{"formula": "K2NaGaSb2", "sg": "Ibam", "xc": "r2SCAN+rVV10", "calculated min. direct gap (incl. SOC) [eV]": 0.73}
{"formula": "LaAuOS", "sg": "P21", "xc": "DFT-r2SCAN", "calculated min. direct gap (incl. SOC) [eV]": 2.60}
{"formula": "tetragonal double perovskite Sr2CdWO6", "xc": "DFT-r2SCAN", "calculated min. direct gap (incl. SOC) [eV]": 3.49}
{"formula": "C6H20N6O8Pt", "sg": "P-1", "xc": "r2SCAN+rVV10", "calculated min. direct gap (incl. SOC) [eV]": 3.47}
{"formula": "Rb2GeW3O12", "sg": "C2", "xc": "DFT-r2SCAN", "calculated min. direct gap (incl. SOC) [eV]": 3.25}
{"formula": "PbO", "sg": "Cmcm", "measured": "PbO (P4/nmm): smallest direct gap 2.84 eV (300 K, optical absorption)", "xc": "r2SCAN+rVV10", "calculated min. direct gap (incl. SOC) [eV]": 1.80}
{"formula": "Sr3SnH2", "sg": "Cmcm", "xc": "r2SCAN+rVV10", "calculated min. direct gap (incl. SOC) [eV]": 0.39}
{"formula": "Ba3Te2Se", "sg": "Immm", "xc": "r2SCAN+rVV10", "calculated min. direct gap (incl. SOC) [eV]": 2.07}
{"formula": "Na2TlYI6", "sg": "R3", "xc": "r2SCAN+rVV10", "calculated min. direct gap (incl. SOC) [eV]": 3.07}
{"formula": "C8H4Cu3IN8", "sg": "C2/m", "xc": "r2SCAN+rVV10", "calculated min. direct gap (incl. SOC) [eV]": 1.92}
{"formula": "SnGe2F8", "sg": "C2/m", "xc": "r2SCAN+rVV10", "calculated min. direct gap (incl. SOC) [eV]": 3.94}
{"formula": "PbBiVO5", "sg": "C2/m", "xc": "DFT-r2SCAN", "calculated min. direct gap (incl. SOC) [eV]": 2.95}